Simulation summary

With rVV10, we obtain for orthorhombic GeAsSe [#52] (+1.5% biaxial strain in the (001) plane) a cell volume per atom of 27.0 Å³/atom. As measured, unstrained GeAsSe (Pnna) has a volume of 24.94 Å³/atom (diffraction).
Calculations on tetragonal ordered Mg0.25Cd0.25Zn0.5S [#82] with r2SCAN+D3(BJ) yield a cell volume per atom of 21.3 Å³/atom.
Calculations on PdGeTe [F-43m] with DFT (PBEsol) yield a cell volume per atom of 21.4 Å³/atom.
Calculations on trigonal HfPt2S3Se3 [#156] with optB86b-vdW yield a cell volume per atom of 20.8 Å³/atom.
Calculations on trigonal Cd2PbS2Te [#156] with DFT (PBEsol) yield a cell volume per atom of 31.0 Å³/atom.
With DFT (r2SCAN), we obtain for BaSrPCl [R3m] a cell volume per atom of 32.8 Å³/atom.
With DFT (PBEsol), we obtain for hexagonal BiTeF [#186] (-2% biaxial strain in the (0001) plane) a cell volume per atom of 26.4 Å³/atom.
Calculations on GeTe2 [Pbcn] with MACE-MPA-0 (machine-learned potential) yield a cell volume per atom of 30.5 Å³/atom.